First-principles data

compound  space group  case  theory  remark  result  observed
RbCsPtC2  P3m1  -  PET-MAD-S 1.6 (machine-learned potential)  -  elastic constant C44 6.74 GPa; Poisson's ratio (Hill average) 0.346  -
Sr2SnTe3  Immm  -  HSEsol  -  calculated band gap 1.5 eV  -
InAlP2  R3m  +3% biaxial strain in the (11-20) plane, other dimensions held  r²SCAN  -  energy relative to the unstrained cell 23.06 meV/atom; mean in-plane stress, positive in tension 5.012 GPa  -
ordered Ge0.625Si0.375  R3m  +1.2% uniaxial strain along [11-20]  HSE06  without LO-TO splitting  highest zone-center phonon 415 cm-1  -
cadmium indium sulfide  P-42m  -  PBEsol  -  static dielectric constant 10  CdIn2S4 (Fd-3m): static permittivity = 17
CdZn5Te6  R3m  -  PET-OMat-S+D3(BJ) (machine-learned potential)  -  formation energy -0.4 eV/atom  -
GaBAs2  R3m  at 2.5 GPa  PBEsol on HSE06 bands+SOC  -  electron mobility at 300 K (mean over directions) 316.0 cm²/(V s); electron mobility at 300 K (in the basal plane) 310.7 cm²/(V s); electron mobility at 300 K (along c) 326.7 cm²/(V s); hole mobility at 300 K (mean over directions) 1134 cm²/(V s); hole mobility at 300 K (in the basal plane) 1450 cm²/(V s); hole mobility at 300 K (along c) 501.1 cm²/(V s)  -
Mo2PtAu  Cmmm  -  HSE06  -  calculated band gap 0.0 eV  -
RuCoNiAl3  P4mm  +1% biaxial strain in the (001) plane  PBEsol  doubtful  Drude plasma energy (along c) 3.422 eV  -
CaInSe2  P4/mmm  -  r²SCAN  -  volume 26 Å³/atom  -
LuMoO4Br  P-1  +0.8% uniaxial strain along [001]  r²SCAN  without LO-TO splitting  highest zone-center phonon 958 cm-1  -
ZrTiNi  P4/nmm  -  r²SCAN  -  formation energy -0.3 eV/atom  -
Cu3AlS4  I-42m  +0.75% uniaxial strain along [001]  r²SCAN  without LO-TO splitting  highest zone-center phonon 429 cm-1  -
Sr3SeTe2  P-3m1  -  r²SCAN  without LO-TO splitting  highest zone-center phonon 166 cm-1  -
RbRhTe2  R-3m  -  PET-OMat-S (machine-learned potential)  without LO-TO splitting  highest zone-center phonon 193 cm-1  -
SrSbH  R3m  -  PET-OMat-S (machine-learned potential)  -  formation energy -0.5 eV/atom  -
CdZn4SSe4  I-4m2  -  Stillinger-Weber (force field)  -  bulk modulus 67 GPa  -
Sn2GeSe2S  Cm  -  r²SCAN  doubtful: it relaxed to a cell whose proportions differ from the given one's by over 8%  bulk modulus 25 GPa  -
InAlPAs  Pmm2  -1.2% biaxial strain in the (010) plane  BEEF-vdW  -  calculated band gap 0.9 eV  -
B5P2As2Sb  R3m  -  PBEsol  -  volume 14 Å³/atom  -
CoPd3  P4/mmm  +2% biaxial strain in the (001) plane  HSE06  -  magnetic moment 0.8 μB/atom  unstrained CoPd3 (alloy, Fm-3m): saturation moment per atom = 0.85 μB (magnetic induction)
CoGa2  P4/mmm  -  rev-vdW-DF2  -  density of states within about 0.2 eV of the Fermi level 0.555 states/eV per atom; mean Fermi velocity 5.230 10⁵ m/s; shear modulus (Hill average) 65.84 GPa; Young's modulus (Hill average) 168.0 GPa; elastic constant C11 241.2 GPa; elastic constant C12 28.94 GPa  -
t-zirconium dioxide  -  +1.5% shear strain between [100] and [001]  r²SCAN+D3(BJ)  without LO-TO splitting  highest zone-center phonon 656 cm-1  unstrained ZrO2 (tetragonal, P42/nmc): highest zone-centre phonon = 648 cm⁻¹ (powder, Raman spectroscopy)
Fr2Na3I2Br3  C2/m  -  r²SCAN  -  mean distance from the Na site to its first shell of neighbours 3.078 Å  -
HfCo2Ga  Fm-3m  -  PBEsol  -  density of states within about 0.2 eV of the Fermi level 0.435 states/eV per atom; mean Fermi velocity 3.321 10⁵ m/s; spin polarisation near the Fermi level 60.62 %; largest spin moment on one atom 0.567 μB  -
AgCuO2  Pmmm  -  rMS-RPBEl  -  density of states within about 0.2 eV of the Fermi level 0.487 states/eV per atom; mean Fermi velocity 3.339 10⁵ m/s  -
In2TiF6  C2/m  -  LDA  doubtful: it includes the strain energy of another functional's geometry  formation energy -2.8 eV/atom  -
InCu3O2  R-3m  at 10 GPa  PBEsol  -  volume 14 Å³/atom  -
MgCdZnS3  Cm  -  mTASK  -  electron effective mass 0.29 m_e  -
ScPt6In  P4/mmm  -  r²SCAN  -  density 17.30 g/cm³; mean distance to the nearest neighbour 2.808 Å; lattice constant a 3.997 Å; lattice constant c 7.991 Å; mean distance from the In site to its 12 nearest neighbours 2.842 Å  -
ordered Mg0.4Cd0.6S  R3m  -0.75% biaxial strain in the (0001) plane  r²SCAN  -  lattice constant a 4.066 Å; lattice constant c 50.45 Å; density 3.767 g/cm³; mean distance to the nearest neighbour 2.481 Å; shortest distance from Cd to its first shell of neighbours 2.525 Å; longest distance from Cd to its first shell of neighbours 2.542 Å  -
Zn3Si  Pmm2  -  PET-MAD-S 1.6 (machine-learned potential)  -  formation energy 0.2 eV/atom  -